MgZnCu2N (P4/mmm) | hybrid DFT (HSE06) | density of states within about 0.4 eV of the Fermi energy: 0.244 states/eV per atom
AlGaP2Te4Se4 (P1), -0.5% uniaxial strain along [100] | hybrid DFT (HSE06) | theoretical minimum direct band gap: 1.471 eV | total energy per atom referenced to zero strain: 0.109 meV/atom | uniaxial stress σ (positive in tension): -0.205 GPa
SrAu3Pb (P4/nmm) | DFT-PBEsol (remark: without LO-TO splitting) | highest-frequency Γ mode without LO–TO splitting: 176 1/cm
Pb3Hg5Se8 (P3m1) | hybrid DFT (HSE06) | theoretical E_g: 0.50 eV
K2Ti4O9 (C2/m), at 12 GPa | hybrid DFT (HSE06) | lattice parameter a: 17.01 Å | cell parameter along the b axis: 3.722 Å | lattice parameter c: 11.65 Å | calculated density: 3.889 g/cm^3 | average nearest-neighbor distance: 1.902 Å | d_min(Ti–first shell): 1.684 Å; vs expt.: K2Ti4O9 (C2/m): a = 18.25, b = 3.79, c = 12.01 Å (on the paper's own axes)
Ti4CrMoCo2 (P4/mmm) | DFT-PBEsol | mean atomic volume: 13.5 Å3/atom
Re6CoNi (P-6m2), constrained to the Cu6CoNi lattice | DFT (r2SCAN) | theoretical E_g: 0.00 eV
Ni3Au6Sn2Bi (P3m1) | DFT (r2SCAN) | E_f: 0.08 eV per atom
Cr2WCo5 (Cmmm) | DFT-PBEsol (remark: without LO-TO splitting) | highest-frequency Γ mode without LO–TO splitting: 280 1/cm
TiCoGe (P-62m), +1.6% [0001] uniaxial strain, lateral dimensions fixed | DFT-PBEsol | density of states within about 0.2 eV of the Fermi energy: 0.802 states/eV per atom | spin polarization P close to the Fermi level: 2.74 % | largest local magnetic moment (spin contribution): 0.059 Bohr magnetons | total energy per atom referenced to zero strain: 2.744 meV/atom | uniaxial stress σ (positive in tension): 4.304 GPa
PbSn2Mg2Te5 (I4mm), +3% strain applied along the [110] axis | DFT (LDA) | total energy per atom referenced to zero strain: 9.556 meV/atom | uniaxial stress σ (positive in tension): 3.283 GPa
MnCo2Sn (Fm-3m) | DFT (r2SCAN) | mean atomic volume: 13.2 Å3/atom; vs expt.: volume = 13.57 Å³/atom (diffraction)
Hg2STe (Pmc2_1) | DFT (r2SCAN) | incompressibility: 46 GPa
InAl4As4Sb (I-4m2) | hybrid DFT (HSE06) | theoretical minimum direct band gap: 1.623 eV
Y2Mn3CoSn4 (P-4m2) | PET-OMat-S (machine-learned potential) | E_f: -0.19 eV per atom
beta-ZrSi, +1.5% strain applied along the [100] axis | DFT (r2SCAN) | mean atomic volume: 17.7 Å3/atom; vs expt.: unstrained ZrSi (Cmcm): volume = 17.49 Å³/atom (diffraction)
L12-ordered Fe3Pt, (111)-plane biaxial strain: +1% | DFT (r2SCAN) | density of states within about 0.2 eV of the Fermi energy: 0.729 states/eV per atom | ⟨v_F⟩: 3.518 10⁵ m/s | spin polarization P close to the Fermi level: -69.80 % | largest local magnetic moment (spin contribution): 3.041 Bohr magnetons | direction-averaged in-plane stress σ_ip (positive for tension): -2.674 GPa; vs expt.: unstrained Fe3Pt (Cu3Au type, Pm-3m): ordered moment = 2.7 μB (for Fe, 4.2 K, atomically ordered)
RuCu3Al3 (R3m), +2% [11-20] uniaxial strain, lateral dimensions fixed | AM05 | density of states within about 0.2 eV of the Fermi energy: 0.540 states/eV per atom
TiFe2In (P4/mmm) | BEEF-vdW | orbital contribution to the magnetic moment of the most magnetic element: 0.026 Bohr magnetons
YAg2Sb (P63/mmc) | PET-OMat-S (machine-learned potential) | E_f: -0.42 eV per atom
AgHF2 (P6_3/mmc) | WC (remark: doubtful) | harmonic average of the effective mass of holes over crystal directions: 5.252 m_e
FeSn2 (Fddd), spin-polarized, FM | hybrid DFT (HSE06) (remark: doubtful) | E_f: 0.08 eV per atom
Hf2TaB6 (P6/mmm) | WC | mean atomic volume: 9.5 Å3/atom
Sr2FeTaO6 (P4/mmm), (001)-plane biaxial strain: +2% | rev-vdW-DF2+U | largest local magnetic moment (spin contribution): 4.294 Bohr magnetons